Computed values

Task: estimate the hybrid DFT (HSE06) result for NaSb [#19].
Answer: cell volume per atom 30.7 A^3/atom
In experiments on NaSb (P21/c), the volume is 29.80 Å³/atom (diffraction).

Q: What does DFT (r2SCAN) give for SrCaAu2Si2 [#164]?
A: The max. atomic moment is 0.07 μB, the spontaneous magnetization is 0.05 T, the absolute spin polarisation at the Fermi level is 27 % and the energy gain of the FM state over the most stable alternative spin configuration is 6 meV per magnetic atom.

Task: estimate the DFT (PBE) result for ScBC3 [#26].
Answer: cell volume per atom 8.9 A^3/atom

Task: estimate the derived from G0W0 with the Bethe-Salpeter equation (from r²SCAN) result for ZrNCl [P213].
Answer: calculated optical bandgap mismatch relative to a target of 4.4 eV 1.13 eV